Compound & Space group & System & Functional & Remark & Result & measured \\
\hline
tetragonal NdAlGe & I4$_{1}$md, tetragonal & - & Meep, on r²SCAN & - & image contrast of the mask's dense lines 92.3 %; mask-induced best-focus difference between two pitches 12.2 nm & - \\
tetragonal Zr$_{4}$CuP & P4/mcc, tetragonal & - & PBEsol & - & cell volume per atom 18.2 Å3/atom & - \\
trigonal Ni$_{4}$Ta$_{2}$O$_{9}$ & P-3c1, trigonal & - & r²SCAN+U & - & magnetization M 0.00 Bohr magnetons per atom & - \\
rhombohedral Sc$_{6}$TeO$_{12}$ & R-3, rhombohedral & temperature: 300 & Boltzmann equation in the hybrid HSE06 & - & direction-averaged lattice thermal conductivity κ$_{lat}$ at 300 K from the HSE06 phonon BTE 7.95 W/(m·K); lattice contribution to the thermal conductivity at 300 K, minimized over direction (Boltzmann equation, HSE06 hybrid functional) 7.16 W/(m·K); ratio of κ$_{L}$ along the most conductive direction to that along the least conductive at 300 K (Boltzmann transport, HSE06) 1.33; mode-averaged relative phonon linewidth ⟨Γ/ω⟩ (HSE06 + BTE, 300 K) 1.90 %; relative coherence contribution to the lattice thermal conductivity at 300 K (BTE, HSE06) 9.00 % & - \\
hemimorphite (Zn$_{4}$Si$_{2}$O$_{7}$(OH)$_{2}$·H$_{2}$O) & - & - & r2SCAN & - & cell volume per atom 11.5 Å3/atom & volume = 11.48 Å³/atom (diffraction) \\
Gd3CuO6 & P-1 & temperature: 300 & Boltzmann equation in the hybrid HSE06 & - & mode-averaged relative phonon linewidth ⟨Γ/ω⟩ (HSE06 + BTE, 300 K) 2.70 %; relative coherence contribution to the lattice thermal conductivity at 300 K (BTE, HSE06) 14.00 % & - \\
hexagonal InAlSeS$_{2}$ & P6$_{1}$, hexagonal & - & r²SCAN+rVV10 & - & rigidity modulus 19 GPa; modulus of elasticity in tension 49 GPa & - \\
monoclinic LaCO & C2/m, monoclinic & - & r²SCAN+rVV10 & - & density 5.41 g/cm3; decomposition energy (negative if stable) 49 meV per atom; crystal binding energy relative to isolated atoms 7.08 eV/atom & - \\
ZrMn6Si6 & P6/mmm & double counting: fixed, kelvin: 600 & r²SCAN+DMFT at 600 K with a fixed double counting, paramagnetic & - & paramagnetic DMFT band gap 0.0 eV; maximum DMFT instantaneous local moment √⟨m_z²⟩ 2.16 Bohr magnetons & - \\
triclinic AlVO$_{4}$ & P-1, triclinic & - & r²SCAN+U & without LO-TO splitting & highest phonon wavenumber at q = 0 (without LO–TO splitting) 1057 cm^-1 & - \\
cubic ZnMnCr$_{4}$S$_{8}$ & F-43m, cubic & temperature: 300 & r2SCAN & without scattering by spins & max. principal κ$_{L}$ (300 K, BTE, r2SCAN) 17.31 W/(m·K); isotopically pure average lattice thermal conductivity at 300 K (r2SCAN, BTE) 17.65 W/(m·K); r2SCAN phonon thermal conductivity in the a direction at 300 K from Boltzmann transport theory 17.31 W/(m·K); BTE-calculated b-direction phonon thermal conductivity κ$_{ph}$ at 300 K in r2SCAN 17.31 W/(m·K); lattice thermal conductivity along [001] at 300 K obtained by solving the BTE with r2SCAN force constants 17.31 W/(m·K) & - \\
orthorhombic La$_{2}$Zn$_{2}$O$_{5}$ & Pnma, orthorhombic & - & G0W0 with the Bethe-Salpeter equation (from r²SCAN) & - & calculated optical band gap (G0W0-BSE) 3.61 eV; lowest direct exciton energy (G0W0+BSE) 3.61 eV; calculated exciton binding energy E$_{b}$ accounted for in the optical band gap 0.22 eV & - \\
Cu6TaNbS8 & P-4m2 & (110) surface & r2SCAN & - & ionization energy 4.81 eV & - \\
KScGe2O6 & C2/c & - & r²SCAN with independent particles and HSE06's gap, where absorption reaches 1 per μm & by direct transitions alone, 0.34 eV above the indirect gap & absorption onset (α = 1 μm⁻¹) 5.95 eV & - \\
hexagonal CoSn & P6/mmm, hexagonal & - & PBEsol & - & cell volume per atom 16.4 Å3/atom & - \\
hexagonal Sc$_{3}$GeN$_{2}$ & P6$_{3}$/mmc, hexagonal & - & r2SCAN & - & relative spread of the superconducting gap over the Fermi surface (r2SCAN, with any SOC correction) 245 %; clean-limit London penetration depth (r2SCAN, with any spin-orbit correction) 64 nm; coherence length ξ of the defect-free superconductor from r2SCAN, with any correction for spin-orbit interaction 2846 nm; electron–phonon coupling constant times mean square phonon energy (r2SCAN, including any spin–orbit correction) 217 meV²; logarithmic moment ω$_{log}$ of the Eliashberg spectral function at the r2SCAN level, after any spin-orbit correction 11.1 meV; clean-limit depairing current density 0.86 MA/cm² & - \\